Simulation summary

[DFT-PBE] L10 PdAu (remark: doubtful): average DOS within approximately ±0.2 eV of the Fermi level = 0.665 states/eV per atom
[DFT-PBEsol] PtNiSi2 [Pmn21]: average DOS within approximately ±0.2 eV of the Fermi level = 0.289 states/eV per atom
[DFT-PBE] YNi2P2 [#139]: average DOS within approximately ±0.2 eV of the Fermi level = 0.299 states/eV per atom
[r²SCAN+SOC] SnGe [P63/mmc], (11-20) surface, 9.7 Å film: average DOS within approximately ±0.2 eV of the Fermi level = 0.497 states/eV per atom
[DFT-PBE] NiAl4 [R-3m], (10-11) surface, 4.9 Å film: average DOS within approximately ±0.2 eV of the Fermi level = 0.503 states/eV per atom
[PBE+D3] (100) epsilon-Ag3Sn surface [#59], d_slab = 4.8 Å (remark: doubtful: the k-mesh, or the interpolation on it, may be too coarse): average DOS within approximately ±0.2 eV of the Fermi level = 0.472 states/eV per atom
[rev-vdW-DF2] LuNi2B2C [I4/mmm]: average DOS within approximately ±0.2 eV of the Fermi level = 0.490 states/eV per atom
[DFT-r2SCAN] (100) tetratantalum hafnium pentacarbide surface [#12], d_slab = 18.2 Å: average DOS within approximately ±0.2 eV of the Fermi level = 0.298 states/eV per atom
[DFT-PBE] (11-20) HfZrCN surface [#160], d_slab = 9.7 Å: average DOS within approximately ±0.2 eV of the Fermi level = 0.374 states/eV per atom
[PBE+D3(BJ)] Zr2S2SeTe [#6] (remark: doubtful): average DOS within approximately ±0.2 eV of the Fermi level = 0.128 states/eV per atom
[RPBE] CsCl-type iron rhodium: average DOS within approximately ±0.2 eV of the Fermi level = 0.934 states/eV per atom, Fermi velocity averaged over the Fermi surface = 3.075 10⁵ m/s, DOS spin polarization near EF = -80.22 %, maximum spin magnetic moment on a single atom = 3.179 μ_B [experiment: ordered moment 3.1 μB (ordered, for Fe, ferromagnetic phase, approximate)]
[vdW-DF] (110) eta-AuSn4 surface [#68], d_slab = 8.5 Å (remark: doubtful): average DOS within approximately ±0.2 eV of the Fermi level = 0.498 states/eV per atom
[WC] (010) W3Mo surface [#65], d_slab = 4.5 Å: average DOS within approximately ±0.2 eV of the Fermi level = 0.973 states/eV per atom
[DFT-PBEsol] VReSi4 [#12]: average DOS within approximately ±0.2 eV of the Fermi level = 0.159 states/eV per atom
[DFT-PBEsol] Mg2Sn2As3 [R3m], (11-20) surface, 6.1 Å film: average DOS within approximately ±0.2 eV of the Fermi level = 0.259 states/eV per atom
[PW91] WC-type NbN [P-6m2]: average DOS within approximately ±0.2 eV of the Fermi level = 0.116 states/eV per atom
[DFT-PBE] (010) Pd2SiGe surface [#26], d_slab = 12.3 Å: average DOS within approximately ±0.2 eV of the Fermi level = 0.422 states/eV per atom
[PW91] (11-20) theta-tantalum(III) nitride surface [#187], d_slab = 10.2 Å: average DOS within approximately ±0.2 eV of the Fermi level = 0.418 states/eV per atom
[DFT-PBEsol] CoPtGeSi [P21], (001) surface, 5.5 Å film: average DOS within approximately ±0.2 eV of the Fermi level = 0.576 states/eV per atom
[DFT-PBEsol] PdAg3, (100) film, about 10 Å thick: average DOS within approximately ±0.2 eV of the Fermi level = 0.293 states/eV per atom
[DFT-r2SCAN] (100) dinickel boride surface [#140], d_slab = 5.0 Å: average DOS within approximately ±0.2 eV of the Fermi level = 0.594 states/eV per atom
[DFT-PBEsol] (100) molybdenum diphosphide surface [#12], d_slab = 3.7 Å: average DOS within approximately ±0.2 eV of the Fermi level = 0.566 states/eV per atom
[DFT-r2SCAN] (11-20) TaWN2 surface [#156], d_slab = 7.6 Å: average DOS within approximately ±0.2 eV of the Fermi level = 0.361 states/eV per atom
[DFT-PBE] (010) orthorhombic palladium monosilicide surface, d_slab = 6.9 Å: average DOS within approximately ±0.2 eV of the Fermi level = 0.357 states/eV per atom
[WC] Co [Fm-3m]: average DOS within approximately ±0.2 eV of the Fermi level = 1.186 states/eV per atom, Fermi velocity averaged over the Fermi surface = 3.692 10⁵ m/s, DOS spin polarization near EF = -73.43 %, maximum spin magnetic moment on a single atom = 1.690 μ_B [experiment: Co (cubic close-packed (fcc), nanocrystalline, Fm-3m): ordered moment 1.8 μB (film, 21.6 nm, for Co, 300 K, SQUID magnetometry)]
[DFT-PBEsol] Co2NiSi6 [#139]: average DOS within approximately ±0.2 eV of the Fermi level = 0.241 states/eV per atom
[DFT-PBEsol] (010) TiW5 surface [#65], d_slab = 6.7 Å: average DOS within approximately ±0.2 eV of the Fermi level = 0.926 states/eV per atom
[AM05] TaW2, (001) slab, t_film ≈ 14 Å, surface ∥ parent {110}_cubic, outermost W → Re: average DOS within approximately ±0.2 eV of the Fermi level = 0.604 states/eV per atom
[DFT (LDA)] (10-10) NiZnSn2 surface [#164], d_slab = 3.7 Å: average DOS within approximately ±0.2 eV of the Fermi level = 0.678 states/eV per atom
[DFT-r2SCAN] WMoSi4 [Cmmm] (remark: doubtful): average DOS within approximately ±0.2 eV of the Fermi level = 0.073 states/eV per atom
[DFT-PBEsol] tantalum digermanide, (0001) slab, ~9 Å thick, outermost Ge replaced by As: average DOS within approximately ±0.2 eV of the Fermi level = 0.423 states/eV per atom
[DFT (LDA)] hcp elemental ruthenium: average DOS within approximately ±0.2 eV of the Fermi level = 0.804 states/eV per atom, Fermi velocity averaged over the Fermi surface = 6.733 10⁵ m/s